Simulation summary

- ZrSrO3 in Pnma, (100) biaxial strain, ε = +2%: HSE06 mean atomic volume 14.1 Å3/atom [measured: unstrained ZrSrO3 (Pnma): volume = 13.79 Å³/atom (diffraction)]